Calculated properties

DFT (LDA) run on moschelite (HgI) (space group I4/mmm) finished: calculated energy band gap = 1.30 eV [experiment: band gap = 2.37 eV (at 300 K, by optical absorption, on a single crystal)]
DFT-PBE run on TiNbCl6 (space group Fm-3m), at 2 GPa finished: calculated energy band gap = 0.00 eV